Simulation summary

DFT (PBEsol) run on CuNi (space group R-3m) finished: net magnetic moment μ = 0.19 μ_B/atom
DFT (PBEsol) run on CdZnSr4 (space group Cmmm) finished: near-Fermi-level density of states (DOS, window half-width ≈ 0.4 eV) = 0.865 states/eV per atom, G_VRH = 13.88 GPa, isotropic Young's modulus in the Voigt–Reuss–Hill (VRH) scheme = 33.79 GPa, ω_max(Γ) of the simulation cell = 122.4 cm-1, νH = 0.217, aggregate compressional wave velocity VP = 3.111 km/s
DFT-LDA run on RuRh2Zn (space group I-4m2) finished: volume = 13.1 Å³ per atom
DFT (PBEsol) run on Na3H2At (space group I4/mmm), +2% biaxial strain in the (001) plane finished: static k value = 11.2
DFT (PBEsol) run on NiAs-type BaO, started as P63/mmc (remark: without LO-TO splitting) finished: top zone-centre optical mode = 427 cm-1; vs expt.: BaO (Fm-3m): highest zone-centre phonon 146 cm⁻¹ (infrared TO mode)
HSE03 run on SnIn2S (space group R-3m) (remark: without LO-TO splitting) finished: top zone-centre optical mode = 126 cm-1
r2SCAN+D3(BJ)-ATM run on Mg2GeSiP4 (space group I-4) finished: volume = 21.2 Å³ per atom
HSE06 hybrid DFT run on Sc2SbBi (space group P63/mmc), at 2 GPa finished: theoretical E_gap = 0.00 eV